DFT results

compound & space group & case & functional & remark & result & measured \\
\hline
TaNbSe2Te2 & Cm, No. 8 & freestanding sheet, 1 layer & DFT-LDA & doubtful & work function 5.3 eV & - \\
K2S3 (potassium trisulfide) & Cmc21, No. 36 & - & PBE0@PBE & - & computed band gap 3.0 eV & - \\
ordered Sn0.75Ge0.25Te & R3m, No. 160 & - & GGA-PBE & doubtful: it includes the strain energy of another functional's geometry & energy of mixing from GeTe and SnTe in the R3m structure 11.87 meV/atom & - \\
ordered In0.5Ga0.5N & R3m, No. 160 & substitutional Cd impurity at the In site, 14.3% Cd & PBE+D3 & - & computed widest gap near the Fermi level 0.212 eV; computed gap between filled and empty levels 0.000 eV & In0.5Ga0.5N (alloy, wurtzite, P63mc): band gap = 1.75 eV (film, 295 K, optical absorption) \\
ruthenium zinc germanide (Ru2ZnGe) & P4/mmm, No. 123 & - & vdW-DF-cx & - & density of states within about 0.2 eV of the Fermi level 1.038 states/eV per atom; mean Fermi velocity 3.594 10⁵ m/s & - \\
CdTe (cadmium telluride) & - & - & GGA-PBE & - & lattice constant a 6.630 Å; density 5.471 g/cm³; mean distance to the nearest neighbour 2.871 Å; mean distance from Te to its 4 nearest neighbours 2.871 Å & a = 6.482 Å, density = 5.86 g/cm³ (cubic) \\
Al2InGaTe3Se(010) surface & Immm, No. 71 & 8.8 Å film & GGA-PBEsol & - & density of states within about 0.2 eV of the Fermi level 0.419 states/eV per atom & - \\
lead cadmium selenide (PbCdSe2) & Pmn21, No. 31 & (100) surface plane, 8.1 Å film & GGA-PBE & - & electron affinity 4.0 eV & - \\
HfSn2S6 & C2/m & - & PET-OMat-S+D3(BJ) (machine-learned potential) & - & volume 22 Å³ per atom & - \\
ordered InP0.25Sb0.75 & Amm2, No. 38 & - & vdW-DF-cx & - & formation energy -0.1 eV per atom & - \\
NaSnSb & P63mc & (10-10) surface, 14.9 Å film & GGA-PBEsol & - & surface energy 0.6 J/m² & - \\
B2 LaZn & - & - & PW91 & - & density of states within about 0.2 eV of the Fermi level 1.072 states/eV per atom; mean Fermi velocity 4.037 10⁵ m/s & - \\
rhombohedral perovskite lanthanum aluminate(11-20) surface & - & 10.7 Å film & GGA-PBEsol & - & mean distance to the nearest neighbour 1.968 Å; distance between the film's outermost nuclei 10.01 Å; shortest distance between two atoms 1.812 Å & - \\
CdGa2Se4 & P-42m & - & GGA-PBEsol & - & volume 25 Å³ per atom & CdGa2Se4 (I-4): volume = 25.28 Å³/atom (diffraction) \\
Fe-Co-Pt-Ni compound Fe2Co3PtNi2 & R3m, No. 160 & - & PET-OMat-S (machine-learned potential) & - & elastic constant C44 65.11 GPa; highest zone-centre vibration of the computed cell 288.9 cm⁻¹ & - \\
Al3Ga3P2As3Sb & Cm, No. 8 & - & GW (G₀W₀@PBE) & - & computed band gap 1.5 eV & - \\
GaAlNP(11-20) surface & R3m, No. 160 & 7.1 Å film & HSEsol & - & ionization potential 5.9 eV & - \\
LaAg2 & Fd-3m & - & vdW-DF-C09 & - & formation energy -0.2 eV per atom & - \\
Si4Ge3C & P-43m, No. 215 & neutral interstitial O atom, 32-atom cell & GGA-PBE & - & largest shift of a host atom 0.649 Å & - \\
InGaPAs(100) surface & Pmn21, No. 31 & 8.3 Å film & GGA-PBE & - & mean distance to the nearest neighbour 2.442 Å; distance between the film's outermost nuclei 6.730 Å; shortest distance between two atoms 2.342 Å & - \\
Si5C4Ge & Cm & - & SCAN & - & density of states within about 0.4 eV of the Fermi level 0.092 states/eV per atom & - \\
Al2NP(11-20) surface & R3m, No. 160 & 3.5 Å film & DFT-LDA & - & computed smallest direct gap 2.777 eV & - \\
hafnium zirconium titanium nitride (HfZr3TiN5) & R3m, No. 160 & - & r2SCAN meta-GGA & - & density of states within about 0.4 eV of the Fermi level 0.340 states/eV per atom & - \\
SnSi5C6 & Cm, No. 8 & neutral vacancy on the C sublattice (site 1 of 6), 36-atom cell, from the pure elements & LAK & doubtful: it includes the strain energy of another functional's geometry & formation energy 2.0 eV & - \\